First-principles data

orthorhombic La2Co3 [Cmce] by PBE → volume 19.2 Å³ per atom [observed: volume 19.59 Å³/atom (diffraction)]
Ag [Fm-3m] by PBE → DOS within ~0.2 eV of EF 0.275 states/eV per atom, mean Fermi velocity ⟨vF⟩ 13.94 10⁵ m/s, polycrystalline shear modulus in the Voigt-Reuss-Hill approximation 29.08 GPa, Young's modulus (Voigt–Reuss–Hill average) 79.05 GPa, C11 114.3 GPa, C12 82.96 GPa [observed: shear modulus 30.3 GPa (293 K, isotropic aggregate), Young's modulus 82.7 GPa (isotropic), C11 124 GPa (single crystal, 300 K), C12 92 GPa (cubic, 298 K)]
K2NiF4-type Sr2ZrO4, biaxial ε∥ = -4.5%, (001) plane by PET-OMat-S (machine-learned potential) → ΔE vs. the undeformed cell 56.67 meV per atom, mean in-plane stress (negative in compression) -14.09 GPa
Zr2GeSi3 [C2/m] by PBEsol → DOS within ~0.4 eV of EF 0.266 states/eV per atom
tetragonal Sr2TiTaO6 [P4/mmm], -3% strain applied along the [100] axis by MACE-MPA-0 (machine-learned potential) → ΔE vs. the undeformed cell 11.75 meV per atom, stress along the uniaxial loading direction (positive for tension) -10.18 GPa
cubic InGaSb2 [F-43m] by PET-MAD-S 1.6 (machine-learned potential) → incompressibility 44 GPa
cubic V6SnSb [Pm-3] by PET-OMat-S (machine-learned potential) → frequency of the lowest Γ-point optical mode (negative values denote imaginary frequencies) 93.82 1/cm
trigonal Hf2NbO6 [P-3m1] by PBE → volume 10.7 Å³ per atom
tetragonal Ag3CuCo2Sn2 [P-4m2] by LDA (remark: doubtful: it includes the strain energy of another functional's geometry) → heat of formation 0.14 eV/atom
cubic Mg3ZnO4 [Pm-3m] by LDA → volume 9.3 Å³ per atom
monoclinic MgCd3Te4 [Cm], biaxial ε∥ = -1.2%, (010) plane by PBEsol → volume 33.4 Å³ per atom
LuLaTe6, sheet, -2.4% biaxial strain in its plane by PBE → WF 4.96 eV